DFT results

MoVPtWSe8 [P2] | PBEsol+SOC | DOS near EF (about ±0.4 eV) 0.476 states/eV per atom
Lu2TiO5 [Cmcm] | SCAN+rVV10 | computed Eg (direct) 3.535 eV
Rh [R-3m], (0001) surface, 13.1 Å film | HSE06 hybrid DFT | computed band-gap energy 0.0 eV; vs experiment: bulk Rh (Fm-3m): band gap 0 eV (a metal, no gap)
Mo7Ni [Im-3m], neutral Ni vacancy, 32-atom cell, Mo-rich | DFT-LDA (remark: doubtful: it includes the strain energy of another functional's geometry) | E_form 3.4 eV
Nb4Mo3WB4 [Cm] | TM | DOS near EF (about ±0.4 eV) 0.356 states/eV per atom
B7N4P3 [Cm], sheet, 2 layers | r2SCAN meta-GGA (remark: doubtful) | electron affinity χ 3.2 eV
Y5Ir2Sb [I4/mcm] | r2SCAN meta-GGA | lattice constant a 7.767 Å | cell parameter along the c axis 13.45 Å
TiTaC2 [P-3m1], (10-10) surface, 6.3 Å film | DFT (PBEsol) | computed band-gap energy 0.0 eV
MgFeIr2 [P4/mmm], neutral Ir vacancy, 32-atom cell | DFT-LDA | DOS near EF (about ±0.4 eV) 0.896 states/eV per atom | net magnetic moment of the simulation cell (spin only) 0.001 μB | maximum spin magnetic moment on a single atom 2.185 μB
Fr2Te3 [Cc], Se-on-Te substitution (5-fold site), 1 in 18 | HSE06 hybrid DFT | computed largest energy gap near the Fermi level 1.020 eV | computed electronic gap between occupied and empty levels 1.020 eV
WCo3Al2 [P4/mmm] | HSE06 hybrid DFT (remark: doubtful: it includes the strain energy of another functional's geometry) | formation enthalpy -0.1 eV atom⁻¹
Al2Ga2NPAs2 [C2] | PET-MAD-S 1.6 (machine-learned potential) | shear sound speed (polycrystalline) 3.564 km/s | Debye temperature from elastic constants 444.7 K
Ta2NbSbO10 [Pm] | WC (remark: doubtful: it includes the strain energy of another functional's geometry) | energy relative to the composition-weighted average of TaNbO5 and TaSbO5 in their Pmc21 forms 55.35 meV/atom
(100) In3AsSSe2 surface [Pmn21], 6.2 Å film | HSE06 hybrid DFT | computed band-gap energy 1.9 eV
t-HfO2, Rh-on-Hf substitution, 1 in 8 | HSE06 hybrid DFT | energy of substitution 9.9 eV
InGa7P5As3 [Cm], neutral As vacancy (site 1 of 3), 32-atom cell | r2SCAN+D3(BJ)-ATM | computed largest energy gap near the Fermi level 0.216 eV | computed electronic gap between occupied and empty levels 0.000 eV